compound & space group & system & theory & remark & result & expt. \\
\hline
K4Mn2Pt7 & C2/m & - & DFT-PBE & - & lattice parameter along the a axis 9.730 Å; lattice parameter b 5.680 Å; lattice constant c 10.81 Å; β angle of the conventional unit cell 107.4 degrees & - \\
Cd4Zn2Se3Te3 & Cm & - & HSE06@PBE & - & calculated min. direct gap 1.171 eV & - \\
parascandolaite (KMgF3) & - & biaxially strained by +3.6% in the (001) plane, cell otherwise fixed & DFT-PBE & - & mean nearest-neighbor separation 2.230 Å; distance from magnesium to the closest atom in its first coordination shell 2.023 Å; longest center-to-vertex distance in the Mg coordination polyhedron 2.096 Å & - \\
Cs2ClBr & C2/m & biaxially strained by +1.6% in the (001) plane & HSE06@PBE & - & calculated min. direct gap 5.509 eV & - \\
LiMn5O8 & R3m & - & PBE+U & - & volume 11.2 Å^3/atom & - \\
delafossite ScCuO2 & R-3m & - & DFT-PBEsol & - & lattice parameter along the a axis 3.207 Å; lattice constant c 16.98 Å; theoretical density 4.627 g/cm³; mean nearest-neighbor separation 1.890 Å; distance from oxygen to the closest atom in its first coordination shell 1.817 Å; longest center-to-vertex distance in the O coordination polyhedron 1.817 Å & a = 3.22, c = 17.1 Å (3-layer polytype, powder) \\
TaSi5C6 & P3m1 & +3% biaxial strain in the (0001) plane & DFT-PBE & doubtful & strain energy 29.19 meV atom⁻¹ & - \\
BaCaNI & Pmm2 & at 2 GPa & DFT-PBE & - & volume 33.0 Å^3/atom & - \\
HfTiIr4 & F-43m & - & DFT-PBEsol & - & DOS near EF (about ±0.2 eV) 1.047 states/eV per atom & - \\
Mo3Al & Fm-3m & - & DFT-PBE & - & min. optical phonon freq. at Γ (imag. as negative) 167.1 1/cm & - \\
PtNiGeSi & Pmc21 & biaxially strained by +1% in the (001) plane & PET-OMat-S (machine-learned potential) & - & strain energy 1.426 meV atom⁻¹; mean biaxial stress (tension positive) 1.560 GPa & - \\
ReWS2Se2 & - & isolated sheet, cell parameters taken from NbWS2Se2 & DFT-PBE & - & magnetization M 0.02 μ_B/atom & - \\
Ti2TaVSi4 & Pmm2 & - & DFT-PBE & - & E_f -0.38 eV per atom & - \\
MoTiN2 & P4/mmm & pressure: 2.5 GPa & DFT-PBEsol & - & DOS near EF (about ±0.2 eV) 0.565 states/eV per atom & - \\
NaNbO3 & Pm-3m & - & GW (G0W0 from PBE) & - & calculated min. direct gap 3.438 eV & NaNbO3 (Pbcm): smallest direct gap = 4.45 eV (295 K, spectroscopic ellipsometry) \\
Pb2ZrTiO6 & P4mm & biaxially strained by -1.2% in the (001) plane & DFT-r2SCAN & - & harmonic mean of the directional hole effective masses 0.541 mₑ & - \\